DFT results

| Formula | Space group | Case | experiment | Functional | Remark | Result |
|---|---|---|---|---|---|---|
| MoReSe4 | P-6m2, No. 187 | - | - | r²SCAN+rVV10 | - | mean density of states in a window of roughly ±0.2 eV centred on E_F 0.548 states/eV per atom |
| InAlP2 | P-4m2, No. 115 | -1% (001) biaxial strain | Al0.5In0.5P (alloy, F-43m): smallest direct gap = 2.69 eV (film, 5 K) | GLLB-SC | - | calculated electronic band gap 2.55 eV |
| CsAuF2 | R-3m, No. 166 | - | - | PW91 | doubtful | hole eff. mass (directional harmonic avg.) 2.246 m_0 |
| GaBAsSb | Immm, No. 71 | - | - | PET-OMAD-S (machine-learned potential) | - | lowest zone-center optical phonon frequency (negative if imaginary) -289.9 1/cm |
| TiFeO3 | R3c | +1% biaxial strain in the (0001) plane, other dimensions held | unstrained TiFeO3 (ilmenite, R-3): ordered moment = 4 μB (for Fe) | DFT (PBE) | - | largest local magnetic moment (spin contribution) 3.462 μ_B; energy difference ΔE with respect to the unstrained lattice 2.230 meV/atom; average in-plane stress (tensile positive) 3.851 GPa |
| Na2BaMgP2O8 | P-3, No. 147 | - | - | revPBE | - | calculated smallest valence-to-conduction band gap at the same k-point 5.515 eV |
| SnSi4Ge5 | R3m, No. 160 | +2% (11-20) biaxial strain, out-of-plane dimension fixed | - | DFT (PBE) | doubtful: the k-mesh, or the interpolation on it, may be too coarse | mean density of states in a window of roughly ±0.2 eV centred on E_F 0.064 states/eV per atom |
| SrCdP | P-6m2, No. 187 | - | - | PET-OMat-S (machine-learned potential) | without LO-TO splitting | highest phonon wavenumber at q = 0 (without LO–TO splitting) 235 1/cm |
| WTi3O8 | C2/m | - | - | AM05 | doubtful: the result may owe much to the strain of another method's geometry | magnetization M 0.02 μB/atom |
| Nb2O5 | Pbam, No. 55 | - | - | PBE+D2 | doubtful: it includes the strain energy of another functional's geometry | energy difference ΔE with respect to the I4/mmm phase -85.47 meV/atom |
| Cu2AsCl | P-6m2 | at 2 GPa | - | PBE+D3(BJ) | - | a 4.050 angstrom; lattice constant c 15.78 angstrom; density ρ 5.278 g/cm³; mean NN distance 2.297 angstrom; minimum first-shell coordination distance d_min of Cu 2.338 angstrom; largest Cu–ligand distance in the first coordination shell 2.559 angstrom |
| R8 Si | R-3, No. 148 | -1% (0001) biaxial strain | - | PET-MAD-S 1.6 (machine-learned potential) | - | energy difference ΔE with respect to the unstrained lattice 2.414 meV/atom; average in-plane stress (tensile positive) -2.099 GPa |
| Al2SeS | P-6m2 | -1.5% biaxial strain in the (0001) plane | - | PET-OMAD-S+D3(BJ) (machine-learned potential) | without LO-TO splitting | highest phonon wavenumber at q = 0 (without LO–TO splitting) 493 1/cm |
| Ta4TiN5 | P-6m2 | - | - | PET-OMat-S (machine-learned potential) | - | bulk modulus B 320 GPa |
| TaNbN2 | P-3m1 | +2.4% biaxial strain in the (0001) plane | - | DFT (PBE) | - | (0001) out-of-plane strain -1.270 % |
| In2GaAlO6 | R3, No. 146 | - | - | r²SCAN+D4 | - | hole eff. mass (directional harmonic avg.) 1.886 m_0 |
| Co3Ni4Cu3 | P3m1, No. 156 | -2% (0001) biaxial strain | - | PET-OMat-S (machine-learned potential) | - | atomic volume 10.8 Å³ per atom |
| Li2LuCl5 | I4/m, No. 87 | under uniaxial strain of -1.5% in the [110] direction | - | WC | - | energy difference ΔE with respect to the unstrained lattice 0.401 meV/atom; uniaxial stress (tension positive) -0.380 GPa |
| Zn2NiH4 | Cmmm, No. 65 | - | - | DFT (PBEsol) | - | mean density of states in a window of roughly ±0.4 eV centred on E_F 0.113 states/eV per atom |
| Fe4O3F5 | Amm2, No. 38 | - | - | DFT (PBE) | - | calculated electronic band gap 0.00 eV |
| SbB5N6 | Amm2, No. 38 | - | - | GFN1-xTB (tight binding) | without LO-TO splitting | highest phonon wavenumber at q = 0 (without LO–TO splitting) 1546 1/cm |
| LN-type ZnTiO3 | - | - | ZnTiO3 (R-3): band gap = 3.1 eV | PBEsol0 | - | calculated electronic band gap 5.24 eV |
| ScB5N6 | R32, No. 155 | - | - | optB88-vdW | - | calculated electronic band gap 2.35 eV |
| HfO2 | P42/nmc, No. 137 | external pressure of 8 GPa | HfO2 (phase not stated) at ambient pressure: static permittivity = 25 (bulk value) | r2SCAN meta-GGA | - | static dielectric constant 45.8 |